tetragonal SiS2 (I-42d)
functional: HSE
calculated band gap: 4.3 eV

Y5Mg4In17Sn4N30 (No. 143)
functional: r²SCAN
calculated band gap: 0.6 eV

B4 ZnO
functional: an optimally tuned hybrid with spin-orbit coupling
calculated band gap: 3.2 eV
experiment: band gap = 3.4 eV

MgSi4N6 (P21/m)
functional: r²SCAN
calculated band gap: 1.4 eV

AlCr6Rh3O24 (No. 146)
functional: r²SCAN+U
calculated band gap: 1.2 eV

Ba3PdO4 (No. 71)
functional: HSE
calculated band gap: 3.3 eV

Sc3Ga4O10 (No. 166)
functional: r²SCAN
calculated band gap: 0.0 eV

Ga4GeS4 (I-4)
functional: HSE
calculated band gap: 2.9 eV